Cu<sub>2</sub>O<sub>3</sub> [No. 167] by r2SCAN+rVV10 → volume per atom 9.3 Å^3/atom
Li<sub>3</sub>SbSe<sub>4</sub> [No. 111] by HSE → calculated band-gap energy 1.72 eV
Au<sub>2</sub>CsF<sub>7</sub> [No. 15] by r²SCAN → volume per atom 18.0 Å^3/atom
Li<sub>13</sub>N<sub>3</sub>S<sub>2</sub> [No. 38] by HSE → calculated lowest direct bandgap 3.10 eV
AlYF<sub>6</sub> [No. 148] by r²SCAN → volume per atom 14.7 Å^3/atom
YKS<sub>2</sub> [No. 194] by r2SCAN+rVV10 → theoretical density 3.13 g cm⁻³, energy relative to competing phases 6 meV/atom, cohesive energy per atom 5.05 eV per atom
TlSiTe<sub>2</sub> [No. 121] by r²SCAN → formation energy per atom -0.20 eV per atom
Ti2Os4GeAs [P4/mmm] by r²SCAN → compression modulus 252 GPa
RuCrCl<sub>6</sub> [No. 146] by r2SCAN+U → total magnetic moment per atom 0.00 μB per atom
CsPO<sub>3</sub> [No. 4] by r2SCAN+rVV10 → formation energy per atom -2.48 eV per atom [experiment: CsPO3 (P21/c): formation enthalpy -1241 kJ/mol (298.15 K, National Bureau of Standards evaluation)]
1T-TiLiSe<sub>2</sub> by r²SCAN → modulus of rigidity 39 GPa, elastic modulus 95 GPa
FeOCl [No. 59], double counting: following, kelvin: 600 by PBEsol+DMFT at 600 K → proportion of states on the magnetic ions at that gap's poorer edge 37 %
TlAuS2 [Cmcm], no spin by r2SCAN+rVV10 → formation energy per atom -0.14 eV per atom
MoBeO<sub>4</sub> [No. 82] by r²SCAN → theoretical density 2.44 g cm⁻³, cohesive energy per atom 5.82 eV per atom
Re<sub>3</sub>Pa<sub>3</sub>Th<sub>4</sub> [No. 186] by r²SCAN → theoretical density 14.02 g cm⁻³, energy relative to competing phases 50 meV/atom, cohesive energy per atom 6.59 eV per atom, N(E<sub>F</sub>) 1.10 per eV per atom
ZnNaP [No. 198] by HSEsol → calculated band-gap energy 1.94 eV
FeHg<sub>4</sub>Se<sub>5</sub> [No. 44] by r²SCAN → total magnetic moment per atom 0.00 μB per atom
CdPb<sub>2</sub>O<sub>2</sub>Br<sub>2</sub> [No. 36] by r2SCAN+rVV10 → formation energy per atom -1.25 eV per atom
GaCaN [No. 129] by r²SCAN → formation energy per atom -0.86 eV per atom
Ni<sub>2</sub>Ti<sub>2</sub>GeSi [No. 115] by r²SCAN → calculated lowest direct bandgap 0.82 eV
Mg4CdZnN4 [R-3m] by r²SCAN → volume per atom 14.2 Å^3/atom
Y<sub>4</sub>LaN<sub>5</sub> [No. 166] by r²SCAN → formation energy per atom -1.84 eV per atom
Ni<sub>3</sub>Zr<sub>2</sub>Si [No. 194], compare: mixture by GGA-PBEsol → GGA-PBEsol atomic volume 13.76 Å^3/atom, PBEsol formation enthalpy ΔH<sub>f</sub> at 0 K -0.695 eV per atom
BaLi<sub>2</sub>RbH<sub>5</sub> [No. 123] by GGA-PBE → theoretical density 2.93 g cm⁻³, energy relative to competing phases 40 meV/atom, cohesive energy per atom 2.29 eV per atom